{"compound": "Cd₄Hg₄Se₄Te₃S", "space_group": "Imm2, #44", "method": "MACE-MPA-0+D3(BJ) (machine-learned potential)", "volume [Å³ per atom]": 31.0}
{"compound": "Al₈YLa₃", "space_group": "P4̄m2, #115", "method": "GGA-PBE", "formation energy [eV per atom]": -0.50}
{"compound": "CoFeRuSi", "space_group": "F4̄3m, #216", "lab value": "saturation moment per atom = 1.2 μB (5 K, isothermal magnetisation)", "method": "GGA-PBE", "magnetic moment [μB per atom]": 1.13}
{"compound": "fluorite-type platinum dialuminide", "space_group": "Fm3̄m, #225", "lab value": "band gap = 0 eV (a metal, no gap)", "method": "GGA-PBE", "theoretical band gap [eV]": 0.00}
{"compound": "Sc₃Y₂N₅", "space_group": "I4/mmm, #139", "system": "(110) surface, 4.7 Å film", "method": "GGA-PBEsol", "ionization energy [eV]": 3.04}
{"compound": "full-Heusler SnCo₂Ti", "lab value": "saturation moment per atom = 0.482 μB (at 4.2 or 5 K)", "method": "GGA-PBEsol", "magnetic moment [μB per atom]": 0.50}
{"compound": "Zr₄Hf₄SiCN₆", "space_group": "P2/m, #10", "method": "r²SCAN", "remark": "doubtful: it includes the strain energy of another functional's geometry", "energy of mixing from Hf2Zr2CN3 and Hf2Zr2SiN3 in the R-3m structure [meV/atom]": 107.4}
{"compound": "Sb₃AsO₆", "space_group": "P2₁, #4", "method": "B3LYP", "theoretical band gap [eV]": 4.42}
{"compound": "Li2FeCoO4", "space_group": "R-3m", "system": "Cd substituting for Li, 1 in 8", "method": "r²SCAN", "net spin moment of the cell [μB]": 15, "largest spin moment on one atom [μB]": 3.748}
{"compound": "Li2Ag2Sn2SbAs3", "space_group": "Fmm2", "method": "r²SCAN", "density of states within about 0.4 eV of the Fermi level [states/eV per atom]": 0.154}
{"compound": "zinc-blende SiGe", "method": "GGA-PBE", "volume [Å³ per atom]": 22.1}
{"compound": "3R-molybdenum(IV) telluride", "system": "freestanding sheet, 1 layer", "lab value": "MoTe2 (P63/mmc): ionisation energy = 4.9 eV ((0001) face, photoemission)", "method": "PBE+D2", "ionization energy [eV]": 4.81}
{"compound": "YLa", "space_group": "R3̄m, #166", "system": "(101̄0) surface, 4.2 Å film", "method": "GGA-PBE", "surface energy [J/m²]": 0.97}
{"compound": "MoZrN₂", "space_group": "P6̄m2, #187", "method": "PET-MAD-S 1.6 (machine-learned potential)", "lowest optical phonon at the zone centre (negative if imaginary) [cm⁻¹]": 173.4}
{"compound": "Ni₂IrCoSi₈", "space_group": "C2/m, #12", "method": "PET-OMat-S (machine-learned potential)", "transverse speed of sound in a polycrystal [km/s]": 2.627, "elastic Debye temperature [K]": 368.8}
{"compound": "Pt₂GeSi", "space_group": "Pmn2₁, #31", "method": "PW91", "density of states within about 0.2 eV of the Fermi level [states/eV per atom]": 0.235}